HSE06 run on zircon-type terbium(III) arsenate (remark: 4f levels left out) finished: calculated min. direct gap = 6.13 eV, calculated energy gap including spin-orbit interaction = 6.13 eV
HSEsol run on cubic BAs [F-43m] finished: calculated min. direct gap = 4.11 eV, calculated energy gap including spin-orbit interaction = 1.68 eV, density = 5.32 g/cm³, energy above the convex hull of competing phases = -9 meV/atom [measured: smallest direct gap = 4.12 eV (zinc blende, 300 K, spectroscopic ellipsometry), band gap = 1.82 eV (cubic (zinc blende), single crystal, 300 K, UV-visible absorption), density = 5.22 g/cm³ (zincblende, 300 K)]
r²SCAN run on potassium copper vanadium selenide (KCu2VSe4) [Ama2, #40] finished: calculated min. direct gap = 1.09 eV
HSE06 run on MgB2C2 [Ibam], no spin finished: calculated min. direct gap = 1.56 eV, density = 2.56 g/cm³
HSE06 run on nickel indium selenide (NiIn2Se4) [P-3m1, #164] finished: calculated min. direct gap = 1.58 eV
HSE06 run on Ca7W4O19 [C2/m] finished: calculated min. direct gap = 4.16 eV, calculated energy gap including spin-orbit interaction = 4.08 eV
HSE06 run on Ca(N3)2 (calcium azide) [Fddd, #70] finished: calculated min. direct gap = 4.78 eV, density = 2.19 g/cm³, energy above the convex hull of competing phases = 136 meV/atom [measured: density = 2.2 g/cm³]
HSE06 run on wurtzite zinc(II) sulfide [P63mc, #186] finished: calculated min. direct gap = 3.35 eV, density = 4.05 g/cm³, energy above the convex hull of competing phases = -602 meV/atom [measured: band gap = 3.91 eV (2H, 2 K, gap at Gamma), density = 4.09 g/cm³ (wurtzite 2H, X-ray density)]